Simulation summary

* RuRhPt$_2$Al$_4$ intermetallic (P4mm, #99), (110) surface, 10.9 Å thick: AM05 work function 4.7 eV
* CSi$_2$ (I4$_1$/amd, #141), (110) surface, 4.6 Å thick: non-SCC DFTB (tight binding) surface energy 1.9 J/m²
* silver gallium telluride AgGaTe$_2$ (R3m, #160): DFT-PBEsol formation energy -0.1 eV per atom [expt.: AgGaTe2 (I-42d): formation enthalpy -140.2 kJ/mol]
* wurtzite-stannite Cu$_2$HgS$_4$Si, Te atom occupying a Hg lattice site, 1 out of 4: AM05 (remark: doubtful: it includes the strain energy of another functional's geometry) substitution energy 2.3 eV
* Sn3Ge2S2Se8 (P-3m1), Bi substituting for S, 1 in 6: rVV10 substitution energy 1.4 eV
* Br$_6$K$_2$Te (P2$_1$/c, #14), I atom occupying a Br lattice site (site 2 of 3), 1 out of 24: DSH calculated widest gap near the Fermi level 4.176 eV, calculated gap between filled and empty levels 4.176 eV [expt.: undoped Br6K2Te (P21/c): optical gap 2.17 eV (optical)]
* quadruple perovskite Cu$_3$Fe$_4$O$_{12}$Sr (Im-3, #204), neutral Fe vacancy defect, supercell of 40 atoms: DFT (r2SCAN) density of states within about 0.4 eV of the Fermi level 0.236 states/eV per atom, spin polarisation near the Fermi level -42.71 %, net spin moment of the cell 22.27 μB, largest spin moment on one atom 3.830 μB
* FLi$_2$O$_2$Rh (P-3m1, #164), neutral F vacancy defect, supercell of 54 atoms: DFT-PBEsol net spin moment of the cell 0.910 μB, largest spin moment on one atom 0.074 μB
* Cd$_4$SeTe$_4$Zn (R3m, #160): DFT (r2SCAN) mean electron effective mass 0.10 electron masses
* Al$_2$NP (P-4m2, #115): DFT-PBEsol (remark: doubtful: the average over energy may be far from the value at the Fermi level itself, and can even change the other way) density of states within about 0.4 eV of the Fermi level 0.156 states/eV per atom
* L12 Ni$_3$Si, Al atom occupying a Ni lattice site, 1 out of 24: DFT (r2SCAN) substitution energy -0.3 eV
* La$_2$PdAl$_6$ intermetallic, (10-10)-oriented film, thickness t ≈ 10 Å (ordered-cell indices), Zn substitution at the outermost Al sites: DFT-PBEsol work function 3.0 eV
* Cd$_5$MgS$_2$Se$_4$ (R3, #146): B3LYP calculated widest gap near the Fermi level 2.290 eV, calculated gap between filled and empty levels 2.290 eV
* cobalt selenide Co$_9$Se$_8$ (I4/mmm, #139): DFT (r2SCAN) density of states within about 0.4 eV of the Fermi level 0.509 states/eV per atom
* strontium copper indium sulfide SrCuInS$_3$ (P2$_1$/m, #11): DFT (r2SCAN) mean electron effective mass 0.26 electron masses
* AgCNS (P2$_1$/m, #11): vdW-DF2 volume 21 Å³ per atom [expt.: AgCNS (C2/c): volume 18.00 Å³/atom (293 K, diffraction)]